DFT results

Compound, Symmetry, System, experiment, Method, Remark, Result
chalcopyrite AlCuS2, "I-42d, #122", "Br_S, 1 in 16", -, DFT (PBE), -, cell length a 5.390 Å; length of lattice vector c 10.62 Å; average bond length at the dopant site (4 nearest neighbors) 2.977 Å; change in average atomic volume 2.612 %
CN2Nb2V, "I4/mmm, #139", -, -, DFT (PBE), -, cell length a 3.066 Å; length of lattice vector c 13.35 Å
Ge4Se3S, -, sheet, -, LDA+SOC, -, electron affinity χ 3.74 eV
Co9Cu5, P3m1, "Fe substituting for Co (site 9 of 9), 11.1% Fe", -, rev-vdW-DF2, -, DOS within ~0.4 eV of E_F 0.885 states/eV per atom; near-E_F spin polarization -49.05 %; total spin moment m_s of the cell 14.56 Bohr magnetons; largest atomic spin magnetic moment 2.190 Bohr magnetons
GaIn2N5Sc2, "Cm, #8", -, -, PET-OMat-S (machine-learned potential), -, volume 11.8 Å³ per atom
WMoTe4, P21/m, "Cl substituting for Te (site 3 of 4), 1 in 16", -, SevenNet-l3i5 (machine-learned potential), doubtful: it includes the strain energy of another functional's geometry, substitutional energy -0.51 eV
AlGaNP(11-20) slab, "P3m1, #156", 7.0 Å film, -, DFT (PBEsol), -, electron affinity χ 4.08 eV
Ga3InN4, "P3m1, #156", -, "In0.25Ga0.75N (alloy, wurtzite, P63mc): band gap = 2.71 eV (film, spectroscopic ellipsometry)", hybrid DFT (HSE06), -, theoretical largest gap near E_F 1.888 eV; theoretical E_LUMO − E_HOMO 1.888 eV